Calculated properties

According to DFT-PBEsol, Ba3Zr2Te7 (space group I4/mmm) has a volume of 36.0 Å³/atom.
According to PBEsol+U, tetragonal barium titanate (at 8 GPa) (remark: doubtful) has a volume of 12.3 Å³/atom. Measurements on BaTiO3 (P4mm) at ambient pressure find a volume of 12.85 Å³/atom (diffraction).
According to rigid-ion Morse (force field), monoclinic GeO8Si2Sn (space group C2, monoclinic) (-1.2% biaxial strain in the (100) plane) has an energy relative to the unstrained cell of 0.244 meV/atom and a mean in-plane stress, positive in tension of -0.157 GPa.
According to DFT-PBE, CaHg2Sb2 (space group I4/mmm) has a calculated band gap of 0.00 eV.